Computed values

Task: estimate the optB88-vdW result for Ru2PtAg (space group Pmmm).
Answer: V/N 15.3 Å³/atom

Q: What does HSE12 give for AsGa3InSb3 (space group P3m1, no. 156)?
A: The calculated bandgap energy is 0.00 eV.

Task: estimate the HISS result for O5SrWZn (space group C2/c, no. 15).
Answer: bulk modulus 114 GPa

Task: estimate the HSE06 result for PtZnZr (space group P-62m, no. 189) (on the lattice of ZrPtAl).
Answer: density of states within about 0.2 eV of the Fermi energy 0.577 states/eV per atom

Q: What does MACE-MPA-0 (machine-learned potential) give for Co2Cr (space group Immm, no. 71)?
A: The G_Hill is 123.4 GPa, the isotropic Young's modulus in the Voigt–Reuss–Hill (VRH) scheme is 318.2 GPa, the highest Γ-point phonon frequency of the simulation cell is 236.6 cm-1, the Poisson's ratio (Voigt–Reuss–Hill average) is 0.289, the polycrystalline longitudinal elastic wave velocity vl is 6.887 km s⁻¹ and the transverse sound velocity vt of the polycrystalline aggregate is 3.752 km s⁻¹.

Task: estimate the HSE06 result for Au2MoTa (space group Cmmm, no. 65) (remark: doubtful: it includes the strain energy of another functional's geometry).
Answer: ΔEf 0.16 eV atom⁻¹

Q: What does HSE06 give for SrNiH6 (space group R-3m)?
A: The calculated bandgap energy is 2.97 eV.

Q: What does HISS give for CaAuZn2Ge (space group I4mm)?
A: The density of states within about 0.2 eV of the Fermi energy is 0.254 states/eV per atom.

Task: estimate the PBEsol result for Ga2Se3 (space group I4_1md, no. 109) (-1.2% biaxial strain in the (001) plane).
Answer: min. optical phonon freq. at Γ (imag. as negative) 43.87 cm-1, average ε∞ 6.356, orientationally averaged refractive index in the long-wavelength limit 2.521 and ne − no -0.093
When unstrained Ga2Se3 (F-43m) is measured, the refractive index is 2.7 (Wemple-DiDomenico fit to the index from reflectance below the gap). When unstrained Ga2Se3 (phase not stated) is measured, the electronic permittivity is 8.9.

Q: What does r2SCAN give for Ag2PS4 (space group I-42m, no. 121)?
A: The ΔEf is -0.22 eV atom⁻¹.

Task: estimate the rev-vdW-DF2 result for BrHISc (space group R3m, no. 160).
Answer: orientationally averaged effective hole mass (harmonic average) 0.844 m_e

Task: estimate the r2SCAN result for Mo2TaTi (space group Cmmm, no. 65).
Answer: ρ 10.73 g/cm³, average distance from each atom to its closest neighbor 2.701 angstrom, a-axis lattice constant 3.218 angstrom, unit-cell parameter b 4.629 angstrom, lattice parameter c 8.743 angstrom and average Ti-site bond length (8 nearest neighbors) 2.753 angstrom

Q: What does PBEsol give for AgAl2NaS4 (space group I-4, no. 82) (remark: doubtful: two programs disagree under PBEsol)?
A: The V/N is 21.6 Å³/atom.

Q: What does PBEsol give for AgHf2Ni (space group Amm2, no. 38)?
A: The bulk modulus is 141 GPa.

Task: estimate the PBEsol result for Ce2N2S (space group P-3m1, no. 164) (remark: doubtful).
Answer: static dielectric constant 33.0

Task: estimate the optB86b-vdW result for Cd3SSe4Sn2 (space group Imm2, no. 44) (on the lattice of Zn2Cd3SSe4).
Answer: calculated lowest direct bandgap 0.869 eV